Calculated properties

| Formula | Space group | lab value | Method | Remark | Result |
|---|---|---|---|---|---|
| monoclinic NaPb2Mn2V3O12 | C2/c, #15 | - | r2SCAN+U | - | largest atomic magnetic moment 4.12 μ_B; volume magnetization μ0M 0.00 T; magnetic energy difference ΔE = E_other − EFM (lowest-energy other order) -6 meV per magnetic atom |
| trigonal La2BiFe3O9 | P3c1, #158 | - | r2SCAN+U | - | largest atomic magnetic moment 3.93 μ_B; volume magnetization μ0M 0.00 T; magnetic energy difference ΔE = E_other − EFM (lowest-energy other order) -238 meV per magnetic atom |
| orthorhombic Co2Pt | Cmcm, #63 | - | DFT (r2SCAN) | - | largest atomic magnetic moment 2.08 μ_B; volume magnetization μ0M 1.31 T; absolute spin polarisation at the Fermi level 59 %; magnetic energy difference ΔE = E_other − EFM (lowest-energy other order) 89 meV per magnetic atom |
| cubic V6PdBe | Pm-3, #200 | - | DFT (r2SCAN) | - | largest atomic magnetic moment 0.57 μ_B; volume magnetization μ0M 0.00 T; absolute spin polarisation at the Fermi level 0.00 %; magnetic energy difference ΔE = E_other − EFM (lowest-energy other order) -5 meV per magnetic atom |
| tetragonal ScFeRh2 | P4/mmm, #123 | - | DFT (r2SCAN) | the magnetic order is undecided | largest atomic magnetic moment 3.48 μ_B; volume magnetization μ0M 0.00 T; absolute spin polarisation at the Fermi level 0.00 %; magnetic energy difference ΔE = E_other − EFM (lowest-energy other order) 0.0 meV per magnetic atom |
| Cu5MgGe2O8 | C2/m | - | DFT (r2SCAN) | the magnetic order is undecided | largest atomic magnetic moment 0.65 μ_B; volume magnetization μ0M 0.07 T; magnetic energy difference ΔE = E_other − EFM (lowest-energy other order) -1 meV per magnetic atom |
| MnTi4(PO4)6 | R-3 | - | DFT (r2SCAN) | the magnetic order is undecided | largest atomic magnetic moment 4.33 μ_B; volume magnetization μ0M 0.13 T; magnetic energy difference ΔE = E_other − EFM (lowest-energy other order) 0.0 meV per magnetic atom |
| orthorhombic CuCl2 (copper(II) chloride) | Pbca, #61 | CuCl2 (C2/m): ordered moment 0.5 μB (for Cu, at 2 K, by neutron diffraction, on a powder) | DFT (r2SCAN) | the magnetic order is undecided | largest atomic magnetic moment 0.58 μ_B; volume magnetization μ0M 0.00 T; magnetic energy difference ΔE = E_other − EFM (lowest-energy other order) -1 meV per magnetic atom |
| orthorhombic KCrF3 (potassium chromium trifluoride) | Pnma, #62 | KCrF3 (C2/m): ordered moment 3.34 μB (for Cr, at 10 K, by neutron diffraction, on a polycrystal) | DFT (r2SCAN) | - | largest atomic magnetic moment 3.08 μ_B; volume magnetization μ0M 0.00 T; magnetic energy difference ΔE = E_other − EFM (lowest-energy other order) -5 meV per magnetic atom |
| Mg3Ni3MnO8 | R-3m | - | r2SCAN+U | - | largest atomic magnetic moment 2.66 μ_B; volume magnetization μ0M 0.24 T; magnetic energy difference ΔE = E_other − EFM (lowest-energy other order) -10 meV per magnetic atom |
| rhombohedral LiMoN2 | R3m, #160 | - | DFT (r2SCAN) | the magnetic order is undecided | largest atomic magnetic moment 0.12 μ_B; volume magnetization μ0M 0.10 T; absolute spin polarisation at the Fermi level 33 %; magnetic energy difference ΔE = E_other − EFM (lowest-energy other order) 2 meV per magnetic atom |
| TaVSn2Sb2 | F222 | - | DFT (r2SCAN) | - | largest atomic magnetic moment 1.50 μ_B; volume magnetization μ0M 0.00 T; absolute spin polarisation at the Fermi level 0.00 %; magnetic energy difference ΔE = E_other − EFM (lowest-energy other order) -60 meV per magnetic atom |